Simulation summary

Task: estimate the DFT-r2SCAN result for the point defect W_Hg in stannite Cu2HgSiTe4 (1 in every 4 substituted) (remark: doubtful: the moment doesn't fit the electron count, so bands are partly filled on this k-mesh).
Answer: net μ_spin per cell 1.852 μ_B and maximum local spin moment 1.087 μ_B

Task: estimate the DFT-PBEsol result for Co substituting for Cr in Tl2Cr2PbO8 in R-3m (1 in 4).
Answer: net μ_spin per cell 1 μ_B and maximum local spin moment 0.446 μ_B

Q: What does MS-PBEl give for tetragonal CaMg4Sn3 in P4/mmm (remark: doubtful: it includes the strain energy of another functional's geometry)?
A: The E_f is -0.3 eV/atom.

Q: What does DFT (LDA) give for a sheet of Ga6Te5Se in Cm (1 layer) (remark: doubtful: it includes the strain energy of another functional's geometry)?
A: The E_f is -0.3 eV/atom.

Q: What does SevenNet-l3i5 (machine-learned potential) give for the hexagonal CoSe2Ti6(10-10) surface in P-62m (t_film = 5.9 Å)?
A: The E_surf is 0.8 J m⁻².

Q: What does DFT-r2SCAN give for wurtzite gallium phosphide?
A: The calculated bandgap is 1.7 eV.
As measured, GaP (wurtzite, P63mc) has a band gap of 2.13 eV (nanostructure, 4 K).

Task: estimate the DFT-PBEsol result for FeRh5Ga4 in P4/mmm.
Answer: calculated bandgap 0.0 eV

Task: estimate the r2SCAN+rVV10 result for the point defect H_O in rhombohedral F3O3Rb3W in R3 (1 in every 9 substituted) (remark: doubtful: differences from other cells or methods may come from unequal k-meshes, smearings or other settings).
Answer: maximum local spin moment 0.393 μ_B

Q: What does PET-MAD-S 1.6 (machine-learned potential) give for monoclinic CaGa10Ru4Sr in C2/m (remark: doubtful: the cell and its end members may not have kept one structure)?
A: The ΔE_mix vs. Immm SrRu2Ga5 and Immm CaRu2Ga5 is -1.461 meV atom⁻¹.

Task: estimate the MACE-MPA-0 (machine-learned potential) result for tetragonal RhTa2Zr2 in I4/mmm.
Answer: Voigt–Reuss–Hill shear modulus 47.82 GPa, E_VRH 130.6 GPa, C11 230.4 GPa, C12 137.2 GPa, C13 125.0 GPa and C33 222.2 GPa

Task: estimate the DFT-HSE06 result for CsBiO2 in C2/c.
Answer: a 8.368 angstrom, b-axis lattice constant 9.725 angstrom and length of lattice vector c 5.964 angstrom

Q: What does DFT-r2SCAN give for the neutral point defect S_Se (site 1 of 2) in monoclinic CdS4Se2Zn5 in Pm (supercell size: 24 atoms, reference: pure elements)?
A: The E_form is -0.2 eV.

Q: What does r2SCAN+D3(BJ) give for the point defect O_N (site 1 of 3) in triclinic C2N5Zr7 in P-1 (1 in every 10 substituted)?
A: The density of states within about 0.4 eV of the Fermi energy is 0.289 states/eV per atom.

Task: estimate the WC result for the point defect Cd_Zr in polar orthorhombic zirconia (doped with 25% cadmium).
Answer: calculated maximum gap around the Fermi energy 3.146 eV and calculated E_LUMO − E_HOMO 0.000 eV
Experimentally, ZrO2 (phase not stated) has a band gap of 5.8 eV (gate oxide).

Q: What does TM give for keithconnite (Pd20Te7)?
A: The density of states within about 0.4 eV of the Fermi energy is 0.459 states/eV per atom.

Task: estimate the DFT-PBEsol result for the tetragonal lanthanum vanadate(001) surface in I41/a (t_film = 5.9 Å).
Answer: E_surf 0.6 J m⁻²

Q: What does DFT-r2SCAN give for tetragonal AlPd2SbTi2 in I-42d?
A: The a is 6.078 angstrom, the length of lattice vector c is 12.15 angstrom, the D_calc is 6.769 g/cm3, the average distance from each atom to its closest neighbor is 2.581 angstrom and the shortest interatomic contact is 2.555 angstrom.

Task: estimate the SOGGA result for the point defect Cr_V in cubic F6HfV in Fm-3m (1 in every 4 substituted).
Answer: net μ_spin per cell 13 μ_B and maximum local spin moment 3.663 μ_B

Task: estimate the r2SCAN+SOC result for the hexagonal C2Hf4SeSn(11-20) surface in P-6m2 (t_film = 8.4 Å).
Answer: density of states within about 0.2 eV of the Fermi energy 0.415 states/eV per atom

Task: estimate the DFT-PBEsol result for tetragonal CHfN3Zr3 in P4mm.
Answer: volume 12 Å³ per atom

Q: What does DFT (LDA) give for the point defect Fe_Ru in hexagonal IrRu3 in P63/mmc (1 in every 18 substituted)?
A: The density of states within about 0.4 eV of the Fermi energy is 0.888 states/eV per atom, the spin polarisation near the Fermi level is 1.14 %, the net μ_spin per cell is 0.988 μ_B and the maximum local spin moment is 1.155 μ_B.

Q: What does PBEsol+SOC give for the point defect Pd_Cu in hexagonal CCuNS in P63mc (1 in every 8 substituted) (remark: doubtful)?
A: The net μ_spin per cell is 0.178 μ_B, the maximum local spin moment is 0.061 μ_B and the maximum absolute local orbital moment is 0.033 μ_B.

Task: estimate the LDA+U result for tetragonal cupric oxide in P42/mmc.
Answer: density of states within about 0.4 eV of the Fermi energy 0.515 states/eV per atom

Task: estimate the rMS-RPBEl result for Li2CdSiTe4 in I-42m.
Answer: calculated bandgap 1.5 eV